{"compound": "C11H20N2O3", "space_group": "P1", "method": "HSE06+D3(BJ)", "calculated band gap [eV]": 6.31}
{"compound": "CuP2WSe6", "space_group": "C2", "method": "LDA", "remark": "doubtful: a missing or small moment may come from starting with too little spin, or none", "electronic DOS in a window of about ±0.2 eV centered on the Fermi energy [states/eV per atom]": 0.587}
{"compound": "Mg8Pd2Ag4SnSi", "space_group": "C2/m", "system": "under 9 GPa", "method": "r2SCAN", "a-axis lattice constant [Å]": 15.08, "unit cell dimension b [Å]": 4.471, "lattice constant c [Å]": 7.804, "volumetric mass density [g/cm3]": 6.303, "nearest-neighbor distance averaged over all atoms [Å]": 2.688, "distance from silicon to the closest atom in its first coordination shell [Å]": 2.711}
{"compound": "CN", "space_group": "Pnnm", "method": "WC", "calculated band gap [eV]": 3.82}
{"compound": "BaTa3O8", "space_group": "P21/m", "method": "BEEF-vdW", "remark": "doubtful: it includes the strain energy of another functional's geometry", "E_f [eV atom⁻¹]": -2.80}
{"compound": "La3NbO7", "space_group": "Pnma", "experimental value": "volume 14.94 Å³/atom (diffraction)", "method": "r2SCAN", "atomic volume [Å^3/atom]": 15.1}
{"compound": "Y3NiZn2Al3", "space_group": "P-62m", "method": "LAK", "remark": "doubtful: it includes the strain energy of another functional's geometry", "E_f [eV atom⁻¹]": -0.54}
{"compound": "CaMg3La2Ni4", "space_group": "C222", "method": "PBEsol+DMFT", "largest long-lived d-shell local moment in the paramagnetic state [μ_B]": 0.050, "largest instantaneous d-shell magnetic moment [μ_B]": 0.943, "quasiparticle mass renormalization": 1.177}
{"compound": "Ni2PtAl3", "space_group": "Cmmm", "method": "HISS", "calculated band gap [eV]": 0.00}
{"compound": "hexagonal GeSb4Te7", "system": "strained +4.5% in shear between [11-20] and [1-100]", "experimental value": "GeSb4Te7 (amorphous): optical gap 0.5 eV (film, optical transmission)", "method": "HSE06", "calculated band gap [eV]": 0.34}
{"compound": "AgBiTe2", "space_group": "R3m", "method": "PBEsol", "directionally averaged hole effective mass (harmonic mean) [m₀]": 0.214}
{"compound": "ZrTiAs2Se2", "space_group": "C2/m", "method": "TPSS", "remark": "doubtful: it includes the strain energy of another functional's geometry", "ΔE relative to the Imm2 configuration [meV/atom]": 1.317}
{"compound": "ZrPd6Bi", "space_group": "P4/mmm", "method": "SevenNet-0 (machine-learned potential)", "E_f [eV atom⁻¹]": -0.53}
{"compound": "HgCd3S3Te", "space_group": "P3m1", "system": "at the lattice parameters of HgMg3S3Te", "method": "MACE-MPA-0 (machine-learned potential)", "shear modulus (VRH average) [GPa]": 7.95, "E_VRH [GPa]": 22.85, "single-crystal elastic constant C11 [GPa]": 71.11, "single-crystal elastic constant C12 [GPa]": 57.76, "single-crystal elastic constant C13 [GPa]": 50.19, "single-crystal elastic constant C33 [GPa]": 82.64}
{"compound": "CaY3Al8", "space_group": "R3m", "method": "r2SCAN", "a-axis lattice constant [Å]": 5.575, "lattice constant c [Å]": 27.22, "volumetric mass density [g/cm3]": 3.553, "nearest-neighbor distance averaged over all atoms [Å]": 2.929}
{"compound": "O", "space_group": "P42/mnm", "system": "under 3 GPa", "method": "TASK", "net magnetization [μB per atom]": 1.00}
{"compound": "CrSn2", "space_group": "P6222", "method": "r2SCAN", "calculated band gap [eV]": 0.00}
{"compound": "TiCrAs", "space_group": "P-62m", "method": "LDA", "electronic DOS in a window of about ±0.2 eV centered on the Fermi energy [states/eV per atom]": 0.627}
{"compound": "Ru7Ni3", "space_group": "P-6m2", "method": "PET-OMat-S (machine-learned potential)", "bulk elastic modulus [GPa]": 258}
{"compound": "ordered Bi2Se1.5Te1.5", "space_group": "R3m", "system": "+2.4% uniaxial deformation along [11-20]", "method": "BEEF-vdW", "calculated Eg (direct) [eV]": 0.351}
{"compound": "RbIn2TiCl6", "space_group": "R3", "method": "PBEsol", "net magnetization [μB per atom]": 0.10}
{"compound": "WMn4", "space_group": "I4/m", "method": "r2SCAN", "electron spin polarization in an energy window around EF [%]": 31.22, "highest spin magnetic moment among all atomic sites [μ_B]": 1.661}
{"compound": "AuIn4", "space_group": "I41/a", "method": "SCAN+rVV10", "electronic DOS in a window of about ±0.2 eV centered on the Fermi energy [states/eV per atom]": 0.388}
{"compound": "GdSn3", "space_group": "P4/mmm", "system": "-1% uniaxial deformation along [110]", "method": "PBEsol", "average transverse strain [%]": 0.338}